Computed values

According to rVV10, AsPTe₃ (P2/m) has a shear modulus (Hill average) of 21.95 GPa, a Young's modulus (Hill average) of 55.25 GPa, a highest zone-centre vibration of the computed cell of 240.2 cm⁻¹ and a Poisson's ratio (Hill average) of 0.259.
At the DFT (PBEsol) level, half-Heusler HfPtGe (F-43m) shows a formation energy of -1.0 eV per atom.
According to DFT (PBEsol), KSc₂F₇ (Cmmm) (remark: without LO-TO splitting) has a highest zone-center phonon frequency of 532 cm⁻¹.
According to DFT (PBEsol), Mg₂Sb₂O₇ (C2/m) has a mean electronic relative permittivity of 3.555 and a long-wavelength refractive index (mean over directions) of 1.885.
According to r2SCAN meta-GGA, TiPdNiGa (F4̄3m) has a volume of 14 Å³ per atom.
According to r2SCAN meta-GGA, Th₂N₂Se (P3̄m1) (-1% uniaxial strain parallel to [11̄00]) (remark: without LO-TO splitting) has a highest zone-center phonon frequency of 488 cm⁻¹.
At the HSE06 hybrid DFT level, Na₂SCl₄IBr (I4) shows a computed band gap of 2.8 eV.
At the MACE-MPA-0 (machine-learned potential) level, Sc2O3 (P63/mmc) (remark: without LO-TO splitting) shows a highest zone-center phonon frequency of 622 cm⁻¹. Experimentally, Sc2O3 (Ia-3) has a highest zone-centre phonon of 669 cm⁻¹ (powder, Raman).
At the HSE06 hybrid DFT level, YGaCO (R3̄m) (-1.5% uniaxial strain parallel to [11̄00]) shows a computed band gap of 1.5 eV.
According to rigid-ion Morse (force field), ordered ZrSi₀.₅Ge₀.₅O₄ (I4̄m2) has an energy of mixing from ZrSiO4 and ZrGeO4 in the I41/amd structure of 5.702 meV/atom.
At the DFT (PBEsol) level, TaNb₃Ti₂C₃ (P3m1) shows a formation energy of -0.6 eV per atom.
According to HSE06 hybrid DFT, GaAlInBP4 (Pm) has a mean distance from Al to its 4 nearest neighbours of 2.352 Å and a mean distance from In to its 4 nearest neighbours of 2.522 Å.
According to DFT (PBEsol), CO2 (C2) has a highest zone-centre vibration of the computed cell of 1291 cm⁻¹.
According to DFT (PBEsol), InSn (P4/mmm) (remark: doubtful) has a mean Fermi velocity of 12.05 10⁵ m/s.
According to HSE06 hybrid DFT, Ga₂Se₃ (Cm) has a computed band gap of 1.7 eV. As measured, Ga2Se3 (phase not stated) has a band gap of 1.9 eV.
At the PET-OMat-S (machine-learned potential) level, Y3Pt2NiGa3 (P-62m) shows a lowest optical phonon at the zone centre (negative if imaginary) of 79.40 cm⁻¹.
At the PET-OMat-S (machine-learned potential) level, Li₂PbGeS₄ (I4̄2m) shows a formation energy of -0.8 eV per atom.
At the r2SCAN+rVV10 level, Zr₂VSe₃Te₃ (P3m1) shows a net magnetic moment of 0.1 μB per atom.
At the optPBE-vdW level, SrYCuSe₃ (Cmcm) (remark: doubtful: it includes the strain energy of another functional's geometry) shows a formation energy of -1.6 eV per atom.
At the MACE-MPA-0 (machine-learned potential) level, ordered Mg₀.₄Hg₀.₆O (I4/mmm) shows a formation energy of -1.1 eV per atom.
At the r2SCAN meta-GGA level, InAl₆P₆As (R3m) shows a volume of 22 Å³ per atom.
According to r2SCAN meta-GGA, Ta₃Ru₄Cu (Pmmm) (+4.5% uniaxial strain parallel to [001]) has a lowest optical phonon at the zone centre (negative if imaginary) of 76.46 cm⁻¹.
According to HSE06 hybrid DFT, Zr2TaNbGe2 (Immm) has a volume of 19 Å³ per atom.
According to SevenNet-l3i5+D3(BJ) (machine-learned potential), SrMg₂Bi₂ (I4/mmm) (+2% (001) biaxial strain) has a lowest optical phonon at the zone centre (negative if imaginary) of 30.57 cm⁻¹.